First-principles data

Calculations on rhombohedral Li2ZrTeO6 [R3] with r2SCAN+rVV10 yield a ΔHf of -2.35 eV atom⁻¹.
Calculations on monoclinic FeAsO4 with r2SCAN+rVV10 yield a ΔHf of -1.50 eV atom⁻¹. Experimentally, it has a formation enthalpy of -1.553 eV/atom (298.15 K, calorimetry).
With r2SCAN, we obtain for rhombohedral Ti42ON28 [R-3] (no spin) a ΔHf of -1.66 eV atom⁻¹.
With r2SCAN+rVV10, we obtain for orthorhombic Ti6ON2 [Pnnm] a ΔHf of -1.67 eV atom⁻¹.
Calculations on cubic Nd4Rh7Bi6 [Im-3m] with r2SCAN yield a ΔHf of -0.65 eV atom⁻¹.
With r2SCAN+U, we obtain for tetragonal NiTiWO6 [P42nm] a ΔHf of -2.36 eV atom⁻¹.
Calculations on orthorhombic Ge4Se9 [Pca21] with r2SCAN+D4 yield a ΔHf of -0.28 eV atom⁻¹.
With r2SCAN+D4, we obtain for trigonal WSeS [P-3m1] a ΔHf of -0.76 eV atom⁻¹.
With r2SCAN, we obtain for orthorhombic DyCd3 [Cmcm] a ΔHf of -0.33 eV atom⁻¹.
Calculations on tetragonal ZrPd6Zn [P4/mmm] with r2SCAN yield a ΔHf of -0.62 eV atom⁻¹.
With r2SCAN+rVV10, we obtain for Mg2P2Se6 [R-3] a ΔHf of -0.73 eV atom⁻¹.
Calculations on Ti4MoCo [Cmmm] with r2SCAN yield a ΔHf of -0.12 eV atom⁻¹.
With HSE06, we obtain for hexagonal Mg2Mo3O8 [P63mc] a ΔHf of -2.26 eV atom⁻¹.
With r2SCAN, we obtain for orthorhombic Sc5Co [Cmcm] a ΔHf of -0.05 eV atom⁻¹.
Calculations on trigonal Ag2Zn2W2O9 [P-3c1] with HSE06 yield a ΔHf of -1.55 eV atom⁻¹.
With r2SCAN, we obtain for triclinic Al9As8N [P1] a ΔHf of -0.63 eV atom⁻¹.
With r2SCAN, we obtain for tetragonal CdGa2SiN4 [I-42m] a ΔHf of -0.64 eV atom⁻¹.
With r2SCAN, we obtain for orthorhombic MgNiAl4 [Cmcm] a ΔHf of -0.25 eV atom⁻¹.
With r2SCAN, we obtain for cubic Ba3MgO [Pm-3m] a ΔHf of -1.12 eV atom⁻¹.
Calculations on orthorhombic Dy2Ga2Al [Immm] with r2SCAN yield a ΔHf of -0.66 eV atom⁻¹.
With r2SCAN, we obtain for tetragonal BaAl2Si2 [I4/mmm] a ΔHf of -0.36 eV atom⁻¹.
With r2SCAN, we obtain for orthorhombic Sc3TiN4 [Cmmm] a ΔHf of -2.12 eV atom⁻¹.
With r2SCAN, we obtain for orthorhombic BaNd2O4 [Pnma] a ΔHf of -3.41 eV atom⁻¹.
With HSE06, we obtain for tetragonal Hf3TiO8 [I-42m] a ΔHf of -3.49 eV atom⁻¹.